Calculated properties

| crystal | space group | system | functional | remark | result | experimental value |
|---|---|---|---|---|---|---|
| Nb₂S₅ | C2 | - | MACE-MPA-0 (machine-learned potential) | - | total energy with respect to the C2/m structure -73.71 meV atom⁻¹ | - |
| ThReB₄ | Cmmm | - | MACE-MPA-0 (machine-learned potential) | - | V/N 11.2 Å³ per atom | - |
| In3SbP2 | I-4m2 | -1.5% biaxial strain in the (110) plane | WC | - | computed electronic band gap 0.00 eV | - |
| W₃TaGeSi₇ | Cm | - | r²SCAN | - | computed electronic band gap 0.00 eV | - |
| AuIn₂Sn₂ | I4mm | - | optB88-vdW | - | average DOS within approximately ±0.2 eV of the Fermi level 0.453 states/eV per atom | - |
| Mo₂SSe₂Te | P3m1 | at 4 GPa | PBE+D3(BJ) | - | lattice parameter a 3.253 Å; length of lattice vector c 12.38 Å; D_calc 7.457 g/cm^3; mean nearest-neighbor separation 2.506 Å; minimum first-shell distance around Te 2.683 Å; longest Te–neighbour distance in the first coordination sphere 2.683 Å | - |
| Sc₂InGa₂N₅ | R3m | - | PET-OMat-S (machine-learned potential) | - | formation energy -0.71 eV/atom | - |
| AgPb₄O₄Cl | - | atomically thin sheet | GGA-PBE | - | valence band maximum below the vacuum level 5.65 eV | - |
| LiBiPb₂O₆ | P4/mmm | - | GGA-PBE | - | V/N 15.3 Å³ per atom | - |
| CuAu-I ordered InGaAs₂ | P4̄m2 | (001) in-plane biaxial strain of +1.5% | HSE | - | computed direct gap E_g,dir 0.283 eV | Ga0.5In0.5As (alloy, F-43m): band gap 0.72 eV (polycrystal, 300 K, direct, n = 5e16 to 2.5e18 cm-3, photoconductivity) |
| SiSn | Pmma | - | GFN1-xTB (tight binding) | without LO-TO splitting | ω_max(Γ) 459 1/cm | - |
| Ga₂Al₃Sb₂As₃ | R3m | - | PET-MAD-S 1.6 (machine-learned potential) | without LO-TO splitting | ω_max(Γ) 374 1/cm | - |
| LiNbO3-type ZnSnO₃ | - | +2% uniaxial strain parallel to [112̄0] | GGA-PBEsol | - | directional harmonic mean hole mass ⟨1/m_h*⟩⁻¹ 2.428 m_0; elastic strain energy 2.984 meV atom⁻¹; longitudinal stress in uniaxial tension (+) or compression (−) 4.431 GPa | - |
| MnCoPd₃Ni₃ | P4̄m2 | ε_biax = +3% in the (100) plane, all other strains zero | PET-OMat-S (machine-learned potential) | - | elastic strain energy 22.62 meV atom⁻¹; average in-plane stress (tensile positive) 8.704 GPa | - |
| Ga₃AsSb₂ | P3m1 | - | SevenNet-0 (machine-learned potential) | - | V/N 27.9 Å³ per atom | - |
| CdCl2 | - | sheet | GGA-PBEsol | - | valence band maximum below the vacuum level 7.90 eV | - |
| SrGaGeH | P3m1 | - | GGA-PBE | - | lowest optical-branch frequency at the BZ center (negative for an imaginary mode) 108.8 1/cm | - |
| In₄P₃Sb | Cm | - | GGA-PBEsol | - | incompressibility 59 GPa | - |
| Pb3C2Ge | P3m1 | - | rev-vdW-DF2 | - | formation energy 1.18 eV/atom | - |
| IrNiGe₂ | Pmn2₁ | ε_biax = +2% in the (001) plane, all other strains zero | GGA-PBEsol | - | average DOS within approximately ±0.2 eV of the Fermi level 0.209 states/eV per atom; elastic strain energy 14.36 meV atom⁻¹; average in-plane stress (tensile positive) 7.780 GPa | - |
| WTi₃S₃Se₅ | Pm | - | PBE+D3(BJ) | - | D_calc 5.748 g/cm^3; mean nearest-neighbor separation 2.459 Å; lattice parameter a 5.827 Å; lattice constant b 3.336 Å; length of lattice vector c 12.16 Å; lattice angle β of the conventional cell 90.80 degrees | - |
| gamma-HAlO₂ | Cmc2₁ | - | DFT-LDA | - | directional harmonic mean hole mass ⟨1/m_h*⟩⁻¹ 1.202 m_0 | - |
| TiW₄ | Fmmm | (001) in-plane biaxial strain of -1.6% | GGA-PBEsol | - | V/N 15.4 Å³ per atom | - |
| O3-KCrS₂ | - | - | B3LYP | - | maximum local spin moment 2.902 μB | ordered moment 3.04 μB (powder, for Cr, neutron diffraction) |